compound & symmetry & system & theory & remark & result & experiment \\
\hline
SnCO4 & Cc & - & DFT-PBE & - & average distance from the C site to its 4 nearest neighbors 1.398 Å & - \\
scheelite-type calcium wolframate & - & -1% biaxial strain in the (001) plane & DFT-PBE & - & ΔE vs. the undeformed cell 1.499 meV atom⁻¹; mean in-plane stress (negative in compression) -1.604 GPa & - \\
Al3Cu2Co & P4/mmm & - & PW91 & - & net magnetic moment μ 0.1 μB per atom & - \\
zinc tin trioxide & R32 & at 15 GPa & DFT-r2SCAN & - & calculated band gap 2.1 eV & ZnSnO3 (R-3) at ambient pressure: optical gap = 3.7 eV (at an unstated temperature, by optical absorption) \\
NiAs-type chromium(II) telluride & - & - & DFT (LDA) & - & average volume per atom 21 Å³ per atom & volume = 21.31 Å³/atom (diffraction) \\
CuVCl2F & P2/m & - & HSE03 & - & calculated band gap 2.8 eV & - \\
Cu6Ir3Pt & P-6m2 & -2.4% biaxial strain in the (0001) plane & PET-OMAD-S (machine-learned potential) & - & ΔE vs. the undeformed cell 23.45 meV atom⁻¹; mean in-plane stress (negative in compression) -13.04 GPa & - \\
LaGe3 & Pm-3m & - & DFT (LDA) & - & enthalpy of formation -0.5 eV/atom & - \\
HgGeS2 & - & two-dimensional (2D) nanosheet, on the lattice of HgGeSe2 & DFT-PBEsol & doubtful & E_vac − E_CBM 5.4 eV & - \\
clinopyroxene MgGeO3 & C2/c & on the lattice of MgSiO3 & DFT-PBE & - & average distance from each atom to its closest neighbor 1.781 Å; average distance from the Ge site to its 4 nearest neighbors 1.751 Å & - \\
CoRuSi4 & R-3m & - & revPBE & - & average volume per atom 14 Å³ per atom & - \\
Mg2Zn5S6Se & R3m & on the lattice of Cd2Zn5S6Se & DFT (LDA) & - & calculated band gap 1.5 eV & - \\
ZrHf4C4P & R3m & - & MACE-MPA-0 (machine-learned potential) & without LO-TO splitting & highest optical phonon frequency at Γ 652 1/cm & - \\
NbVS4 & P-6m2 & - & rVV10 & - & frequency of the lowest Γ-point optical mode (negative values denote imaginary frequencies) 24.76 1/cm & - \\
Zr2CSi & R-3m & - & DFT-PBEsol & - & average volume per atom 16 Å³ per atom & - \\
Ti2CN & Pmmn & +1.6% uniaxial strain along [100] & GFN1-xTB (tight binding) & - & average volume per atom 10 Å³ per atom & - \\